crystal; symmetry; method; largest atomic moment [μB]; magnetisation [T]; size of the spin polarisation at Fermi level [%]; lab value
Mn2 Sb2 Yb1; P-3m1; r²SCAN+rVV10; 4.18; 0.00; 0.0; ordered moment = 3.6 μB (trigonal CaAl2Si2-type, for Mn, neutron diffraction)